Computed values

ZrTaC2 [P4/mmm]; TPSS; density of states within about 0.2 eV of the Fermi energy 0.284 states/eV per atom; average Fermi velocity 7.569 10⁵ m/s
InGaS2, sheet, -1% biaxial strain in its plane; PBEsol (remark: doubtful); electron affinity 4.4 eV
ReNi2Si [Fm-3m]; rSCAN (remark: doubtful); max. atomic spin moment m_s 0.903 Bohr magnetons
AgAlCl4 [P-42c]; PET-OMat-S (machine-learned potential); ΔE_f -1.4 eV atom⁻¹
TiC [P6_3/mmc], -1% equibiaxial strain in (10-10); GFN1-xTB (tight binding); strain energy 1.413 meV per atom; mean biaxial stress (tension positive) -1.961 GPa
ordered Ta0.5Nb0.5Co2 [F-43m], -2.4% strain along [001], no Poisson relaxation; PBE; density of states within about 0.2 eV of the Fermi energy 1.505 states/eV per atom; spin polarization around the Fermi energy -9.33 %; max. atomic spin moment m_s 0.202 Bohr magnetons; strain energy 9.428 meV per atom; applied uniaxial stress (σ > 0 for tension) -9.679 GPa
ordered InGa0.5Al0.5S3 [P-6m2], at 3 GPa; PBE; reciprocal of the direction-averaged inverse hole effective mass 0.854 m0
InAl2As3 [C222], +1.6% uniaxial deformation along [010]; PBEsol; maximum first-shell bond length around aluminum 2.487 Å; mean transverse normal strain -0.540 %
cubic KCdF3 [Pm-3m]; GW (G₀W₀@PBE); calculated bandgap 6.1 eV
α-cristobalite SiO2 [P4_32_12]; PBE; calculated minimum vertical band gap 5.505 eV; vs experiment: SiO2 (P42/mnm): optical gap 8.75 eV (single crystal, 290 K, optical absorption threshold)
HgZnTe2 [P63mc]; PBEsol; Voigt–Reuss–Hill shear modulus 17.39 GPa; Young's modulus (Voigt–Reuss–Hill average) 46.18 GPa; elastic stiffness coefficient c11 67.40 GPa; elastic stiffness coefficient c12 34.96 GPa; elastic stiffness coefficient c13 29.03 GPa; elastic stiffness coefficient c33 81.49 GPa
antifluorite K2Te; GW (G₀W₀@LDA); calculated minimum vertical band gap 3.537 eV